Calculated properties

compound	symmetry	system	functional	remark	result	observed
NbTiMo2	Fm-3m	-	rSCAN	doubtful: it includes the strain energy of another functional's geometry	ΔH_f -0.09 eV/atom	-
cadmium chloride	Fm-3m	-	PBE+D3(BJ)	-	average volume per atom 23.0 Å3/atom	CdCl2 (R-3m): volume 24.94 Å³/atom (diffraction)
TiOHCl	Pmm2	-	PBE	-	cell parameter a 3.040 angstrom; cell parameter along the b axis 3.084 angstrom; unit-cell parameter c 5.545 angstrom; density 3.204 g/cm^3; mean nearest-neighbour distance 1.674 angstrom	-
GeBi4Te7	P-3m1	-	vdW-DF-cx	-	ΔH_f -0.22 eV/atom	formation enthalpy -231.7 kJ/mol (powder, 298 K, EMF of concentration cells)
Hg2AsI	R-3m	-	PBEsol	-	average volume per atom 26.5 Å3/atom	-
Cd3ZnS2Se2	R3m	+1.5% biaxial strain in the (11-20) plane	Stillinger-Weber (force field)	-	average volume per atom 25.2 Å3/atom	-
GeSi2O6	C2	-	PBE0@PBE	-	theoretical direct gap E_g,dir 7.465 eV	-
PtPdSi2	P21/m	[010]–[001] shear strain: +1.5%	SevenNet-l3i5 (machine-learned potential)	-	strain-induced change in total energy 0.369 meV per atom; shear stress component 0.511 GPa	-
ordered Si0.5Ge0.5	P3m1	-	PBEsol	-	cell parameter a 3.929 angstrom; unit-cell parameter c 9.627 angstrom; density 3.898 g/cm^3; mean nearest-neighbour distance 2.397 angstrom; shortest Si–X distance (X in the first shell) 2.387 angstrom; maximum distance from Si to its first-shell neighbors 2.415 angstrom	-
HfNb2N3	I4/mmm	-	rSCAN	-	N(E) within ~0.2 eV of E_F 0.341 states/eV per atom	-
fcc rhodium metal	-	-	PBEsol	-	bulk modulus B_0 297 GPa	bulk modulus 266.5 GPa (300 K)
gallium bismuthide	F-43m	in the GaSb lattice	rSCAN	doubtful	N(E) within ~0.2 eV of E_F 0.026 states/eV per atom	-
zirconium ditelluride	P-3m1	in the RhTe2 lattice	PBE+D3(BJ)	-	min. optical phonon freq. at Γ (imag. as negative) 145.8 cm^-1	-
half-Heusler TiPtGe	F-43m	-	HSE06	-	theoretical bandgap energy 1.66 eV	-
Au12Sn3Sb	Pmm2	-	r²SCAN	-	average volume per atom 19.4 Å3/atom	-
zirconium molybdate	C2/c	(010) plane strained biaxially by -3%	PBE	-	average volume per atom 13.3 Å3/atom	unstrained ZrMo2O8 (C2/c): volume 13.00 Å³/atom (diffraction)
LaPtGe	I41md	-	PBEsol	-	theoretical bandgap energy 0.00 eV	band gap 0 eV (a metal, no gap)
HgBe3S3Se	P3m1	-	r²SCAN	-	Voigt–Reuss–Hill shear modulus 41.64 GPa; Young's modulus (Voigt–Reuss–Hill average) 106.3 GPa; elastic tensor component C11 129.2 GPa; elastic tensor component C12 48.02 GPa; elastic tensor component C13 42.46 GPa	-
ordered Sc0.5Ga0.5N	R-3m	-	PET-MAD-S 1.6 (machine-learned potential)	-	ΔH_f -1.20 eV/atom	-
RbN2	I4/mmm	(100) plane strained biaxially by +1.5%	LDA	-	average volume per atom 19.5 Å3/atom	-
Mo2Co2NiSi4	P3m1	(0001) plane strained biaxially by -3%	PBEsol	-	N(E) within ~0.2 eV of E_F 0.387 states/eV per atom; strain-induced change in total energy 25.42 meV per atom; average in-plane stress (tensile positive) -10.42 GPa	-
Na2Cu2MoO6	C2	-	PET-OMat-S (machine-learned potential)	-	bulk modulus B_0 66 GPa	-
NbTi2VSi4	Pmmm	-	BLYP	doubtful: it includes the strain energy of another functional's geometry	ΔH_f -0.18 eV/atom	-
lanthanum yttrium oxide	P3m1	-	PBE	-	min. optical phonon freq. at Γ (imag. as negative) 112.7 cm^-1	-
FeCoPdNi	Pmmm	-	PBEsol	-	density 9.867 g/cm^3; mean nearest-neighbour distance 2.525 angstrom; cell parameter a 3.561 angstrom; cell parameter along the b axis 3.582 angstrom; unit-cell parameter c 3.693 angstrom; mean Pd-site bond distance (CN = 12) 2.554 angstrom	-
A15 Cr3Pt	-	initial space group P42/mmc	revTPSS	-	average volume per atom 12.2 Å3/atom	volume 13.03 Å³/atom (diffraction)
α-zirconium monosilicide	-	under biaxial strain of +3% in the (001) plane, other dimensions fixed	PBEsol	-	mean nearest-neighbour distance 2.636 angstrom; shortest Si–X distance (X in the first shell) 2.516 angstrom; maximum distance from Si to its first-shell neighbors 2.954 angstrom	-
AgPb4Se4S4	R3m	-	RPBE	-	N(E) within ~0.4 eV of E_F 0.584 states/eV per atom	-
KPb2PCl2	P-6m2	pressurized to 2 GPa	LDA (VWN)	doubtful: the gap is so narrow that the bands may be crossed or inverted	theoretical bandgap energy 0.10 eV	-
Ru7Co	P4/mmm	-	r²SCAN	-	N(E) within ~0.2 eV of E_F 1.092 states/eV per atom	-
Fe3Co2Ni	P4/mmm	-	EAM (force field)	-	average volume per atom 11.4 Å3/atom	-
γ-Nb4N3	-	(001) plane strained biaxially by -1.2%	PET-OMat-S (machine-learned potential)	-	average volume per atom 12.0 Å3/atom	-